Simulation summary

NbSe2, nanosheet, +1% in-plane uniaxial strain perpendicular to the shortest lattice vector; DFT (PBE); lowest optical phonon at the zone centre (negative if imaginary): 123.5 cm⁻¹
ordered AlP0.5As0.5 (P3m1, trigonal), +0.5% strain applied along the [11-20] axis; GFN1-xTB (tight binding); volume: 21.5 Å³ per atom
ordered HgS0.2Se0.8 (R3m, rhombohedral), +1% strain applied along the [0001] axis; DFT (PBE); volume: 30.4 Å³ per atom
Ge4Si3C (Cm), -1.2% biaxial strain in the (001) plane; PET-MAD-S 1.6 (machine-learned potential); volume: 18.4 Å³ per atom
Co3MnB4O12 (R-3, rhombohedral); PBE+U; formation energy: -2.10 eV per atom
TiSrO3 (Amm2, orthorhombic), pressure: 3 GPa; DFT (PBEsol) (remark: without LO-TO splitting); highest zone-center phonon frequency: 553 cm⁻¹ [observed: TiSrO3 (cubic perovskite, Pm-3m) at ambient pressure: highest zone-centre phonon 546.1 cm⁻¹ (single crystal, 300 K, FTIR reflectivity)]
ZrHf5Sc2N2 (Amm2, orthorhombic), -0.75% (100) biaxial strain; DFT (PBEsol); longest distance from Hf to its first shell of neighbours: 2.366 Å; strain normal to the (100) plane: 0.565 %
In2SnS2Te2 (I-4m2, tetragonal); PET-MAD-S 1.6 (machine-learned potential); volume: 27.9 Å³ per atom
Sn2ZrS5Se (P3m1, trigonal); DFT (PBE); calculated smallest direct gap: 1.213 eV
tetragonal LaC2 (I4/mmm, tetragonal); r2SCAN meta-GGA; lowest optical phonon at the zone centre (negative if imaginary): 282.4 cm⁻¹
HgPbS2 (I4/mcm, tetragonal); DFT (PBE); density: 8.320 g/cm³; mean distance to the nearest neighbour: 2.769 Å; lattice constant a: 7.317 Å; lattice constant c: 7.038 Å; mean distance from the Hg site to its 4 nearest neighbours: 2.628 Å
KFe2F6 (C2/c); PBE+U; volume: 16.2 Å³ per atom
Al4ZnMgO8 (F-43m, cubic); DFT (PBE); mean electron effective mass: 0.36 electron masses
PbNbCSn (P3m1, trigonal), at the lattice parameters of PbTiCSn; DFT (PBE); mean distance to the nearest neighbour: 2.294 Å; mean distance from the Nb site to its first shell of neighbours: 2.000 Å
AlBiO3 (R-3, rhombohedral), pressure: 4.5 GPa; PET-OMat-S (machine-learned potential); volume: 13.2 Å³ per atom
ordered MgS0.6Se0.4 (R3m, rhombohedral); PET-MAD-S 1.6 (machine-learned potential); lowest optical phonon at the zone centre (negative if imaginary): 40.27 cm⁻¹